DFT results

TaO2F (space group P4/mmm) (+1.5% uniaxial strain along [110]) was studied in GGA-PBEsol, where its volume equals 15.2 Å^3/atom.
inverse Heusler Mn2CoAl (keeping the Mn2CoSi lattice) was studied in r2SCAN+rVV10, where its computed band gap equals 0.00 eV.
Within PW91, Si4GeC3 (space group P-43m, no. 215) (under uniaxial strain of -1% in the [111] direction) is found to have a computed band gap of 0.00 eV.
In2PAs (space group P3m1, no. 156) was studied in GGA-PBE (remark: without LO-TO splitting), where its highest phonon wavenumber at q = 0 (without LO–TO splitting) equals 308 1/cm.
HfNi12Ga3 (space group P4/mmm) was studied in r²SCAN, where its magnetization M equals 0.16 μB/atom.
Within PBE+D3(BJ), Ga6TeS2Se3 (space group P321) (-3.6% biaxial strain in the (0001) plane, other dimensions held) is found to have an average nearest-neighbor distance of 2.410 Å, a minimum distance from Ga to its nearest neighbors of 2.336 Å and a maximum first-shell Ga–neighbour separation r_max of 2.613 Å.
In the lab, unstrained BiSBr (Pnma) shows a volume of 26.00 Å³/atom (diffraction). Within PBE+D3, demicheleite-(Br) (bismuth thiobromide) (under biaxial strain of +1.5% in the (100) plane) is found to have a volume of 28.3 Å^3/atom.
MgZnSi2N4 (space group P2_1, no. 4) (under uniaxial strain of -0.8% in the [100] direction) was studied in PET-OMAD-S+D3(BJ) (machine-learned potential), where its strain-induced change in total energy equals 0.567 meV atom⁻¹ and its uniaxial tensile stress (negative in compression) equals -2.186 GPa.
Within GGA-PBE, ZrAlB4 (space group Pmmm, no. 47) (+2% biaxial strain parallel to (001), zero out-of-plane strain) is found to have a wavenumber of the lowest-lying optical phonon at the Brillouin zone centre (negative if imaginary) of 113.2 1/cm.
Nb4C3Hf (space group P6_3/mmc, no. 194) was studied in GGA-PBEsol, where its mass density equals 9.100 g/cm3, its average nearest-neighbor distance equals 2.301 Å, its unit-cell edge length a equals 3.121 Å, its length of lattice vector c equals 25.36 Å and its ⟨d⟩ from the Hf site to its 6 NNs equals 3.119 Å.
A 2D sheet of GaS (gallium monosulfide) (keeping the GaSe lattice) was studied in r²SCAN, where its average nearest-neighbor distance equals 2.389 Å, its thickness excluding van der Waals radii equals 4.424 Å and its ⟨d⟩ from the S site to its 3 NNs equals 2.389 Å.
Ba2HfZrO6 (space group P4/mmm, no. 123) was studied in GGA-PBEsol (remark: without LO-TO splitting), where its highest phonon wavenumber at q = 0 (without LO–TO splitting) equals 734 1/cm.
RhCd2 (space group P4/mmm, no. 123) (+1.6% biaxial strain parallel to (001), zero out-of-plane strain) was studied in WC, where its density of states within about 0.2 eV of the Fermi energy equals 0.382 states/eV per atom, its Fermi velocity averaged over the Fermi surface equals 7.089 10⁵ m/s, its strain-induced change in total energy equals 6.361 meV atom⁻¹ and its average in-plane stress (σ_xx + σ_yy)/2 (tensile > 0) equals 3.137 GPa.
When CuCl2 (C2/m) is measured, the volume is 21.92 Å³/atom (diffraction). CuCl2 (copper dichloride) (space group P2_1/c, no. 14) was studied in GGA-PBE, where its volume equals 21.1 Å^3/atom.
Within GGA-PBE, a sheet of HfSTe (remark: doubtful) is found to have an E_vac − E_CBM of 5.20 eV.
Within MACE-MPA-0+D3(BJ) (machine-learned potential), TiPtS4 (space group P3m1) is found to have a Hill shear modulus of 27.50 GPa, an aggregate Young's modulus Y (VRH) of 70.66 GPa, a C11 of 162.7 GPa, a C12 of 54.80 GPa, a C13 of 17.88 GPa and a C33 of 59.83 GPa.
Ba3LuCrO6 (space group R-3c, no. 167) was studied in r²SCAN, where its computed band gap on the k-point mesh, which may exceed the true gap (0 if below 0.1 eV) equals 2.95 eV.
Within PET-MAD-S 1.6 (machine-learned potential), In5AlAs6 (space group P3m1, no. 156) is found to have a volume of 27.5 Å^3/atom.
Experimentally, unstrained IrSe2 (Pnma) has a volume of 19.35 Å³/atom (diffraction). Within rev-vdW-DF2, IrSe2 (iridium(IV) selenide) (space group P-3m1, no. 164) (under biaxial strain of +1.2% in the (0001) plane) is found to have a volume of 20.5 Å^3/atom.
Li2ClBr (space group P3m1) (-1% biaxial strain in the (0001) plane) was studied in revPBE+D3(BJ) (remark: without LO-TO splitting), where its highest phonon wavenumber at q = 0 (without LO–TO splitting) equals 406 1/cm.
Within LDA, CsBrF (space group I4/mmm) is found to have a wavenumber of the lowest-lying optical phonon at the Brillouin zone centre (negative if imaginary) of 33.28 1/cm.
Within PBE+U, Gd3PtGe2 (space group Pnma, no. 62) is found to have a unit-cell edge length a of 11.78 Å, a lattice constant b of 4.304 Å and a length of lattice vector c of 11.56 Å.
A 2D sheet of VSnS4 (biaxial strain ε_∥ = +1.5%) was studied in LDA, where its magnetization M equals 0.06 μB/atom.
Within GGA-PBE, LuAg (space group Pm-3m) is found to have a volume of 22.6 Å^3/atom.